Calculated properties

Mn2Fe2HfZrSi4 (space group C222), +1.8% shear deformation between [010] and [001] by SOGGA → D(E) averaged from about 0.2 eV below to about 0.2 eV above EF 0.724 states/eV per atom, DOS spin polarization near EF -31.94 %, largest on-site spin moment 2.286 μ_B
Y2ZnIn (space group Fm-3m) by LDA → D(E) averaged from about 0.2 eV below to about 0.2 eV above EF 0.766 states/eV per atom, average electron speed at the Fermi level 3.081 10⁵ m/s
α-TiPd, +1.12% shear deformation between [001] and [100] by OFR2 → D(E) averaged from about 0.2 eV below to about 0.2 eV above EF 1.100 states/eV per atom, average electron speed at the Fermi level 3.109 10⁵ m/s, strain energy 0.191 meV/atom, tangential stress 0.399 GPa
InGaTe2 (space group P4/mmm), at 3 GPa by HSEsol → D(E) averaged from about 0.2 eV below to about 0.2 eV above EF 0.368 states/eV per atom
orthorhombic SrCuO2 by LDA+U → D(E) averaged from about 0.2 eV below to about 0.2 eV above EF 0.170 states/eV per atom
SrAlF6 (space group Fm-3m), (001) plane strained biaxially by +3.6%, remaining dimensions unchanged by HSE06 → D(E) averaged from about 0.2 eV below to about 0.2 eV above EF 1.616 states/eV per atom, strain energy 16.64 meV/atom, mean in-plane stress σ∥ (positive = tensile) 3.403 GPa
PtNi (space group R-3m), +0.5% biaxial strain in the (11-20) plane by r2SCAN → D(E) averaged from about 0.2 eV below to about 0.2 eV above EF 0.611 states/eV per atom, average electron speed at the Fermi level 5.492 10⁵ m/s, DOS spin polarization near EF -41.36 %, largest on-site spin moment 0.991 μ_B, strain energy 0.848 meV/atom, mean in-plane stress σ∥ (positive = tensile) 1.992 GPa; vs expt.: unstrained Ni0.5Pt0.5 (alloy, Fm-3m): ordered moment 0.28 μB (for Ni, magnetic diffuse neutron scattering)
Pt5Au (space group P4/mmm) by r2SCAN → D(E) averaged from about 0.2 eV below to about 0.2 eV above EF 1.423 states/eV per atom
SnGeN2 (space group P63/mmc) by HSE06 → D(E) averaged from about 0.2 eV below to about 0.2 eV above EF 0.041 states/eV per atom
ZrSi2 (space group Cmcm), (001) in-plane biaxial strain of -3% by HISS → D(E) averaged from about 0.2 eV below to about 0.2 eV above EF 0.156 states/eV per atom, strain energy 27.66 meV/atom, mean in-plane stress σ∥ (positive = tensile) -9.344 GPa
CoNi2Zn3 (space group P4/mmm) by LDA → D(E) averaged from about 0.2 eV below to about 0.2 eV above EF 0.507 states/eV per atom
AgNi (space group Pm-3m) by WC → D(E) averaged from about 0.2 eV below to about 0.2 eV above EF 1.694 states/eV per atom, average electron speed at the Fermi level 1.892 10⁵ m/s, DOS spin polarization near EF -49.52 %, largest on-site spin moment 0.197 μ_B